Computed values

compound; space group; system; theory; remark; result; measured
Fe2CuNi; P3m1; -; LAK; doubtful: it includes the strain energy of another functional's geometry; heat of formation 0.11 eV per atom; -
Ga6Se7; P21/m; +1.5% biaxial strain in the (001) plane, other dimensions held; GGA-PBEsol; -; "mean nearest-neighbor separation 2.555 Å; shortest center-to-vertex distance in the Se coordination polyhedron 2.470 Å; longest Se bond length in the first coordination shell 2.815 Å"; -
HfPtS4; P2/m; +1.5% biaxial strain in the (100) plane; r2SCAN+D3(BJ); -; "a-axis lattice constant 5.708 Å; b 3.648 Å; length of lattice vector c 6.034 Å; density ρ 6.635 g/cc; mean nearest-neighbor separation 2.446 Å; shortest center-to-vertex distance in the S coordination polyhedron 2.421 Å"; -
ordered CdS0.5Se0.5; P3m1; P3m1 order with 12% unlike pairs; Stillinger-Weber (force field); -; energy per atom referenced to the P3m1-ordered phase with 25% unlike pairs 0.000 meV per atom; -
Sr2SnGeF8; P4mm; on the lattice of Ba2SnGeF8; HSE06@PBE; -; theoretical minimum direct band gap 4.885 eV; -
TiNi4Al; F-43m; -2.4% biaxial strain in the (001) plane; r²SCAN; -; "density ρ 7.333 g/cc; mean nearest-neighbor separation 2.405 Å; shortest center-to-vertex distance in the Ni coordination polyhedron 2.267 Å; longest Ni bond length in the first coordination shell 2.337 Å; ε⊥ (normal to the (001) plane) 2.710 %"; -
Sc5Ga2N7; R-3m; +0.5% biaxial strain in the (0001) plane; GGA-PBE; -; ε⊥ (normal to the (0001) plane) -0.218 %; -
TlSe-type thallium indium disulfide; I4/mcm; -; r²SCAN; doubtful; "direction-averaged optical dielectric constant 6.905; directionally averaged long-wavelength refractive index 2.628"; TlInS2 (C2/c): electronic permittivity 6.55 (in the basal plane, 300 K, Wemple-DiDomenico fit to the visible and near-infrared index), refractive index 2.56 (in the basal plane, 300 K, Wemple-DiDomenico fit to the index from reflection and transmission)